Simulation summary

## NiAuSb4 [No. 14]
r²SCAN results
shear modulus μ: 45 GPa
tensile modulus: 116 GPa

## V20PdSi4C7 [Cmm2]
r²SCAN results
shear modulus μ: 149 GPa
tensile modulus: 371 GPa

## Mn2SiO4 [Pnma]
r2SCAN+U+rVV10 results
shear modulus μ: 54 GPa
tensile modulus: 143 GPa
measured: shear modulus 53.1 GPa (single crystal, 295 K, Brillouin spectroscopy)

## La3Te2S [No. 164]
LDA results
shear modulus μ: 31 GPa
tensile modulus: 82 GPa

## Sc4GeTe3 [No. 65]
r²SCAN results
shear modulus μ: 43 GPa
tensile modulus: 106 GPa

## BaTi2As2O [No. 123]
LDA results
shear modulus μ: 45 GPa
tensile modulus: 116 GPa

## Y4Pt3Zn [Pmm2]
r²SCAN results
shear modulus μ: 31 GPa
tensile modulus: 84 GPa

## La3Mg3Ru2 [P4/mmm]
r²SCAN results
shear modulus μ: 21 GPa
tensile modulus: 56 GPa

## Ca2WO5 [P21/c]
r²SCAN results
shear modulus μ: 63 GPa
tensile modulus: 161 GPa

## Ta4NbC4 [No. 87]
GGA-PBEsol results
shear modulus μ: 184 GPa
tensile modulus: 456 GPa

## K2Cu2HfSe4 [No. 12]
r²SCAN results
shear modulus μ: 25 GPa
tensile modulus: 63 GPa

## Zr3Pb [No. 82]
r²SCAN results
shear modulus μ: 32 GPa
tensile modulus: 86 GPa

## ZrSeS [No. 156]
r2SCAN+D4 results
shear modulus μ: 22 GPa
tensile modulus: 54 GPa

## gamma-lithium iron(III) oxide
r2SCAN+U results
shear modulus μ: 90 GPa
tensile modulus: 223 GPa

## Ni2CuIn [I4/mmm]
r²SCAN results
shear modulus μ: 59 GPa
tensile modulus: 158 GPa

## Sr5Rh14B10 [No. 69]
r²SCAN results
shear modulus μ: 98 GPa
tensile modulus: 250 GPa

## SmNi4Sn2 [I4/mcm]
r²SCAN results
shear modulus μ: 34 GPa
tensile modulus: 95 GPa

## BaMg3Pt2 [No. 12]
r²SCAN results
shear modulus μ: 24 GPa
tensile modulus: 64 GPa

## Ca2HgN [P63/mmc]
r²SCAN results
shear modulus μ: 19 GPa
tensile modulus: 49 GPa

## YPd2Al3 [No. 191]
r²SCAN results
shear modulus μ: 70 GPa
tensile modulus: 177 GPa

## Li3Cu8 [No. 2]
r²SCAN results
shear modulus μ: 41 GPa
tensile modulus: 108 GPa

## BaAgSeF [No. 129]
r2SCAN+rVV10 results
shear modulus μ: 26 GPa
tensile modulus: 67 GPa

## Ba3SeO6 [No. 148]
r2SCAN+rVV10 results
shear modulus μ: 26 GPa
tensile modulus: 73 GPa

## HgGeTe [No. 156]
r2SCAN+rVV10 results
shear modulus μ: 14 GPa
tensile modulus: 34 GPa

## Ca2Ge3O8 [No. 12]
r2SCAN+rVV10 results
shear modulus μ: 64 GPa
tensile modulus: 169 GPa

## GdYCu4 [No. 44]
r²SCAN results
shear modulus μ: 19 GPa
tensile modulus: 54 GPa

## Sn(PO4)F [Pnma]
r²SCAN results
shear modulus μ: 42 GPa
tensile modulus: 105 GPa

## silver tantalate (AgTaO3) [No. 167]
r²SCAN results
shear modulus μ: 74 GPa
tensile modulus: 196 GPa

## GdYFe2O6 [Pmc21]
r²SCAN results
shear modulus μ: 86 GPa
tensile modulus: 225 GPa

## LaNi9Si2 [No. 141]
r²SCAN results
shear modulus μ: 81 GPa
tensile modulus: 210 GPa

## Co3Ga4(PO4)6 [No. 2]
r2SCAN+U results
shear modulus μ: 60 GPa
tensile modulus: 154 GPa

## MgScAlO4 [R3m]
r²SCAN results
shear modulus μ: 81 GPa
tensile modulus: 211 GPa